Na6STeCl2 in C2 / HSE06@PBE / calculated electronic band gap 2.8 eV
Zn10SSe8Te in No. 8 / PBE0@PBE / calculated electronic band gap 2.7 eV
FeCoMnNi in No. 99 / PBE / calculated electronic band gap 0.0 eV
hexagonal ZnTe in No. 186 / PBE0@PBE / calculated electronic band gap 2.9 eV [expt.: ZnTe (P63mc): band gap = 2.3 eV (nanostructure, micro-photoluminescence of single nanowires at room temperature)]
ilmenite-type LiAsO3 in No. 148 / PBEsol / calculated electronic band gap 3.6 eV
HfTiO4 in No. 109, (001)-plane biaxial strain: +2.25%, cell clamped out of plane / GW (G₀W₀@PBE) / calculated electronic band gap 3.8 eV [expt.: HfTiO4 (orthorhombic, Pbcn): optical gap = 3.42 eV (film, annealed, indirect allowed transition, XPS Hf:Ti 0.38:0.62, optical absorption)]
HfV3C4 in No. 12, same cell size and shape as HfTi3C4 / LDA / calculated electronic band gap 0.0 eV
WMoSe4 in P-6m2, +1.5% biaxial strain in the (0001) plane / HSE06 / calculated electronic band gap 1.2 eV [expt.: Mo0.5W0.5Se2 (monolayer, P63/mmc): optical gap = 1.57 eV (monolayer, 300 K, photoluminescence)]
Ca3Zr3Sn2C2 in No. 115 / PBEsol / calculated electronic band gap 0.0 eV
Ba2TiSnO6 in No. 123 / LDA (VWN) / calculated electronic band gap 2.4 eV
WMoCo6 in No. 187, +3% [11-20] uniaxial strain / PBE / calculated electronic band gap 0.0 eV
InAlS3 in No. 194, +1% [11-20] uniaxial strain / HSE06@PBE / calculated electronic band gap 2.1 eV
CaTiO3 in No. 38 / PBEsol / calculated electronic band gap 2.2 eV [expt.: CaTiO3 (Pnma): band gap = 3.5 eV (powder)]
GeSi2O6 in No. 5, (010)-plane biaxial strain: +3.6%, cell clamped out of plane / LDA / calculated electronic band gap 4.5 eV
WMoSe3Te in No. 156, under 3 GPa / PBE+D3(BJ) / calculated electronic band gap 0.5 eV
Ti3AlN in No. 221, +3% [110] uniaxial strain / r2SCAN / calculated electronic band gap 0.0 eV
Mg2CdZnO4 in No. 6, -1% biaxial strain parallel to (001) / PBE0@PBE / calculated electronic band gap 3.5 eV
Ca2HfZrO6 in No. 225, under 3 GPa / HSE06@PBE / calculated electronic band gap 5.4 eV
CoPt3Si4 in Pm / PBEsol / calculated electronic band gap 0.0 eV
CoNi2Si6 in No. 164, +1.5% biaxial strain parallel to (0001) / revPBE / calculated electronic band gap 0.0 eV
Mg2SnSiN4 in C2 / r2SCAN / calculated electronic band gap 2.7 eV
Mg2AlNbO6 in R3, R3 order with 23% unlike pairs / HSE06@PBE / calculated electronic band gap 5.7 eV
cubic CaF2, +1.5% [110] uniaxial strain / PBE0@PBE / calculated electronic band gap 10.2 eV [expt.: unstrained CaF2 (fluorite, Fm-3m): band gap = 12.0 eV]
K2TeOF4 in No. 63, under 5 GPa / SCAN / calculated electronic band gap 5.1 eV